First-principles data

When trigonal Cd₂Te₃Zn [P3̄m1, No. 164] is calculated with SevenNet-0 (machine-learned potential), the volume is 27.2 Å³/atom. When rhombohedral Be₄CdS₃Se₂ [R3m, No. 160] is calculated with r2SCAN meta-GGA, the volume is 17.5 Å³/atom. When monoclinic O₆RuSnSr₂ [C2/m, No. 12] is calculated with SevenNet-l3i5 (machine-learned potential), the volume is 13.3 Å³/atom. We ran PBE+D3(BJ) on trigonal ordered In₀.₅Ga₀.₅S [P3̄m1, No. 164] ((0001) biaxial strain, ε = -1.5%) and found that its volume is 23.3 Å³/atom. When L12 NbCo3 [Pm-3m] (at 7.5 GPa) is calculated with PET-OMat-S (machine-learned potential), the volume is 11.7 Å³/atom. In experiments on Li2S (Fm-3m), the volume is 15.62 Å³/atom (diffraction). We ran MACE-MPA-0 (machine-learned potential) on cubic lithium sulfide and found that its volume is 15.7 Å³/atom. As measured, unstrained Al5Co2 (P63/mmc) has a volume of 13.67 Å³/atom (diffraction). When hexagonal Al₅Co₂ [P6₃/mmc, No. 194] ((0001) biaxial strain, ε = +3%) is calculated with r2SCAN meta-GGA, the volume is 14.1 Å³/atom. We ran r2SCAN meta-GGA on trigonal ordered In₀.₃₇₅Al₀.₆₂₅Sb [P3m1, No. 156] and found that its volume is 31.6 Å³/atom. When NiSe (P63/mmc) is measured, the volume is 15.51 Å³/atom (diffraction). We ran PET-OMAD-S (machine-learned potential) on cubic nickel selenide [Fm3̄m, No. 225] and found that its volume is 14.7 Å³/atom. We ran PET-OMAD-S (machine-learned potential) on ZrSe2 [P42/nmc] and found that its volume is 23.3 Å³/atom. Experimentally, Li3As (P63/mmc) has a volume of 16.27 Å³/atom (diffraction). We ran DFT (PBE) on cubic lithium arsenide [Fm3̄m, No. 225] and found that its volume is 14.4 Å³/atom. In experiments on Ta2O5 (Pmmm), the volume is 12.73 Å³/atom (diffraction). When Ta2O5 [Cmmm] is calculated with PET-MAD-S 1.6 (machine-learned potential), the volume is 13.8 Å³/atom.